Computed values

According to r2SCAN, RbLaO₂ in R3m (on the lattice of CsLaO2) has a computed band gap of 3.60 eV.
According to TASK, AcAg₂BSe₃S in P1 has a computed band gap of 1.15 eV.
At the rVV10 level, ordered Mg₀.₂Cd₀.₂Zn₀.₆S₀.₂Se₀.₈ in Cm shows a computed band gap of 1.20 eV.
At the r²SCANh level, rhombohedral indium monoselenide (-2.4% uniaxial strain along [11-20]) shows a computed band gap of 1.42 eV. Experimentally, unstrained InSe (R3m) has a band gap of 1.35 eV (at an unstated temperature, from exciton peaks in transmission).
According to PBEsol, Sr2MnO2F2 in I4/mmm (remark: not the ground state; doubtful: the run may have ended in a false, metastable or unconverged electronic or spin state) has a computed band gap of 0.00 eV.
At the HSE06 level, NiPt in C2/m shows a computed band gap of 0.00 eV. In experiments on Pt0.5Ni0.5 (alloy, disordered fcc, Fm-3m), the band gap is 0 eV (a metal, no gap).
At the PBEsol+DMFT level, SrNi₂As₂ in I4/mmm (+1.5% biaxial strain in the (100) plane) shows a computed band gap of 0.00 eV. In experiments on unstrained SrNi2As2 (I4/mmm), the band gap is 0 eV (a metal, no gap).
At the DD-r²SCANH level, ordered SrS₀.₂Se₀.₈ in I4/mmm shows a computed band gap of 3.89 eV.
At the RS-DDH level, YScF₆ in Fm3̄m (on the lattice of YGaF6) shows a computed band gap of 12.59 eV.
According to LDA, CuGaC₄N₄ in P4̄3m (-0.75% uniaxial strain along [111]) has a computed band gap of 3.35 eV.
According to PBEsol, sodium hydrogen sulfide in C2 has a computed band gap of 3.01 eV.
At the r2SCAN level, Hf₂ZrN in Immm shows a computed band gap of 0.00 eV.
According to HSE06, MgPb₄Se₂S₃ in Imm2 has a computed band gap of 0.85 eV.
According to HSE06, alpha′-gallium(III) sulfide in Cc (at 8 GPa) has a computed band gap of 3.19 eV. Experiment gives Ga2S3 (monoclinic, Cc) at ambient pressure a band gap of 3.05 eV (single crystal, 300 K, thermoreflectance).
At the PBEsol level, NaGaS₂ in I4/mcm shows a computed band gap of 2.52 eV.
At the HISS level, Ni₂In₂SnSb in P4̄m2 (on the lattice of Au2In2SnSb) shows a computed band gap of 0.00 eV.